Al₂MgO₄ spinel (No. 227) / LDA / volume 9 Å^3/atom; vs experimental value: volume 9.42 Å³/atom (diffraction)
Ir₂Sr (No. 227), +2% biaxial strain in the (001) plane / MACE-MPA-0 (machine-learned potential) / volume 20 Å^3/atom